GFN1-xTB (tight binding) predicts that Si2GeSn in R3m (under +3% shear between [11-20] and [0001]) has an energy relative to the unstrained cell of 1.804 meV/atom and a shear stress of 0.763 GPa.
rev-vdW-DF2 gives TiMoTe4 in C2/m (-2% uniaxial strain along [010]) a calculated band gap of 0.0 eV.
DFT (PBEsol) gives rock-salt silicon carbide a bulk modulus of 258 GPa. As measured, SiC (phase not stated) has a bulk modulus of 221 GPa.
DFT (r2SCAN) predicts that a 2D sheet of chromium(III) oxychloride (CrOCl) has a magnetic moment of 1.0 μB/atom.
DFT (PBEsol) gives magnesium titanate (MgTiO3) in C2/m a formation energy of -3.0 eV/atom. In experiments on MgTiO3 (geikelite, R-3), the formation enthalpy is -1572.8 kJ/mol (298.15 K).
Stillinger-Weber (force field) predicts that CdZnSe2 in R3m (+2% (0001) biaxial strain) has a lowest optical phonon at the zone centre (negative if imaginary) of 71.67 cm⁻¹.
DFT (PBEsol) gives Cd3SeTe2 in Imm2 a hole mass (harmonic mean over directions) of 0.129 m_e.
DFT (PBEsol) gives Ag6MnO4 in P63mc a volume of 15 Å³/atom.
rVV10 gives WZr3Te8 in P-6m2 a lowest optical phonon at the zone centre (negative if imaginary) of 10.39 cm⁻¹.
PBE+D3(BJ) predicts that SnGeS2Te2 in Pm has a density of states within about 0.2 eV of the Fermi level of 0.372 states/eV per atom.
DFT (r2SCAN) predicts that KYSn2O6 in P4/mmm has a density of 5.874 g/cm³, a mean distance to the nearest neighbour of 2.168 Å, a lattice constant a of 4.016 Å, a lattice constant c of 8.087 Å and a mean distance from the Sn site to its 6 nearest neighbours of 2.031 Å.
MACE-MPA-0 (machine-learned potential) gives W2MnSi in Fm-3m (remark: not the ground state) a volume of 14 Å³/atom.
PET-MAD-S 1.6 (machine-learned potential) predicts that cubic barium zirconate in Pm-3m (5 GPa) has a volume of 14 Å³/atom. In experiments on BaZrO3 (Pm-3m) at ambient pressure, the volume is 14.73 Å³/atom (diffraction).
DFT-LDA gives MoNbS2Se2 in P3m1 a density of states within about 0.2 eV of the Fermi level of 0.463 states/eV per atom.
DFT (PBEsol) gives CuAl3 in P63/mmc a density of 4.058 g/cm³, a mean distance to the nearest neighbour of 2.728 Å, a lattice constant a of 5.508 Å, a lattice constant c of 4.501 Å and a mean distance from the Al site to its 12 nearest neighbours of 2.756 Å.
DFT (PBEsol) predicts that Ga2NAs in R3m has a density of 5.687 g/cm³, a mean distance to the nearest neighbour of 2.090 Å, a lattice constant a of 3.578 Å, a lattice constant c of 18.05 Å and a mean distance from the As site to its 4 nearest neighbours of 2.369 Å.
DFT (PBEsol) gives Co4Al3Si in R3 (remark: doubtful) a volume of 11 Å³/atom.
DFT (PBE) gives Ga2AlAs2Sb in P3m1 a formation energy of -0.3 eV/atom.
CHGNet 0.3.0 (machine-learned potential) predicts that BiMn2InO6 in R3 (remark: without LO-TO splitting) has a highest zone-center phonon of 446 cm-1.
SevenNet-0 (machine-learned potential) predicts that zirconium germanate (ZrGeO4) in I-4m2 (-1.5% (110) biaxial strain) has a volume of 13 Å³/atom. Experiment gives unstrained ZrGeO4 (I41/a) a volume of 10.41 Å³/atom (diffraction).
DFT (PBEsol) predicts that Na6PBi in R-3m (+3.6% (0001) biaxial strain) has a volume of 26 Å³/atom.
DFT (PBEsol) gives CdZnSeTe in P3m1 ([11-20] axis strained uniaxially by +0.8%) a mean transverse strain of -0.256 %.
DFT (r2SCAN) gives fcc tantalum a volume of 19 Å³/atom. Experimentally, Ta (P-421m) has a volume of 18.34 Å³/atom (diffraction).
MACE-MPA-0 (machine-learned potential) predicts that Na2AgSn in P6_3/mmc (fixed Na2MgSn cell) has a lowest optical phonon at the zone centre (negative if imaginary) of 33.24 cm⁻¹.